First-principles data

As measured, CaTe (Fm-3m) has a bulk modulus of 42 GPa (NaCl type, mean cation polyhedral modulus, equals crystal's by symmetry). SCAN predicts that rock-salt CaTe in Fm-3m has a bulk modulus of 40 GPa.
Measurements on Ta5Si3 (I4/mcm) find a = 6.513 Å (T2, tetragonal). hybrid DFT (HSE06) predicts that tetragonal pentatantalum trisilicide has a lattice constant a of 6.512 Å and a lattice constant c of 11.886 Å.
PBE+U gives zircon lutetium vanadate (remark: the highest of several in any direction) a LO phonon at Γ of 931 cm⁻¹.
Experimentally, KF (Fm-3m) has a formation enthalpy of -134 kcal/mol (rock salt). DFT-PBEsol gives carobbiite (potassium fluoride) a formation energy of -2.72 eV/atom.
Experiment gives NiSO4·H2O (C2/c) a bulk modulus of 60 GPa (monoclinic kieserite type (alpha), high-pressure crystallography). HSE06+D3 predicts that dwornikite (NiSO4·H2O) (remark: D3 may have made this false; near a switch in D3) has a bulk modulus of 70 GPa.
As measured, CoSe2 (Pa-3) has a volume of 16.76 Å³/atom (diffraction). r2SCANh predicts that cubic CoSe2 in Pa-3 has a volume of 17.3 Å³/atom.
Experiment gives BiSI (Pnma) a smallest direct gap of 1.63 eV (room-temperature photoluminescence peak). B3LYP gives demicheleite-(I) (bismuth sulfide iodide) (on the r2SCAN+rVV10 structure) (remark: it relaxed far from the starting structure) a calculated least direct gap of 2.87 eV.
In experiments on LaAlO3 (R-3c), the formation enthalpy is -3588 kJ/mol for La2Al2O6, or -3.7185 eV/atom (298 K). HSE06+D3 gives rhombohedral LaAlO3 in R-3c a formation energy of -3.58 eV/atom.